Computed values

compound, space group, functional, remark, E_f [eV per atom], measured
defect chalcopyrite HgGa2S4, I-4, DFT (r2SCAN), doubtful: it includes the strain energy of another functional's geometry, -0.70, -
Mo₂RhAl₅, P4/mmm, optB86b-vdW, -, -0.23, -
ordered GaP₀.₅Sb₀.₅, P4̄m2, DFT-PBEsol, -, -0.19, -
TaMo, Pm3̄m, DFT (r2SCAN), -, -0.20, -
WSiC2, P63mc, DFT (r2SCAN), -, 0.24, -
BaAl₄, I4/mmm, DFT-PBEsol, -, -0.25, formation enthalpy -28 kcal/mol (298 K)
CuZnSTe, R3m, WC, doubtful: it includes the strain energy of another functional's geometry, -0.24, -
RbO₃I, R3m, WC, -, -0.94, -
CuAu-type In₀.₅Ga₀.₅P, -, DFT-PBE, -, -0.32, -
LuRu₂Si₂, I4/mmm, DFT-PBEsol, -, -0.89, -
Hf3TiN4, Pm-3m, PET-OMat-S (machine-learned potential), -, -1.79, -
CaRh₂Si₂, I4/mmm, PET-OMAD-S (machine-learned potential), -, -1.02, -
HfPtSi, Pnma, DFT-PBEsol, -, -1.18, -
LuRu2Sn, Fm-3m, DFT (r2SCAN), -, -0.43, -
Be₂AlRh₃, P3̄m1, DFT (LDA), -, -0.79, -
Hf₃MoN₄, P6̄m2, PET-OMAD-S (machine-learned potential), -, -1.49, -
NiCu₂Al, F4̄3m, DFT-PBE, -, -0.28, -
cubic YSn₃, -, revPBE, -, -0.38, formation enthalpy -209.2 kJ/mol (calorimetry)
TiGa₂, P6/mmm, DFT (r2SCAN), -, -0.33, -
Ti2VCN2, I4mm, DFT (r2SCAN), -, -1.42, -
TlI (thallium(I) iodide), Cmcm, PET-OMAD-S (machine-learned potential), -, -0.71, formation enthalpy -123.8 kJ/mol (298 K)
Y3Cu2Au, P-3m1, DFT-PBEsol, -, -0.44, -
B2 SrCd, -, DFT (r2SCAN), -, -0.34, -
TaTi₂C₂N, P3̄m1, DFT (LDA), doubtful: it includes the strain energy of another functional's geometry, -1.28, -
Hf₂MoNbN₄, I4̄m2, DFT-PBE, -, -1.14, -
Zr₂CN, R3m, DFT-PBE, -, -0.95, -
KAlSi, F-43m, PBEsol+D3(BJ), -, 0.33, -
Na₂HgSe₂, I4/mmm, DFT (r2SCAN), -, -0.87, -
SrPd₂P₂, I4/mmm, DFT (LDA), -, -0.92, -
HfSiC2, P3m1, DFT-PBEsol, -, -0.06, -
GaB₂N₂P, P3m1, DFT-PBEsol, -, -0.47, -
niccolite (nickel arsenide), -, DFT (LDA), -, -0.30, "formation enthalpy -72 kJ/mol (hexagonal, 298 K)"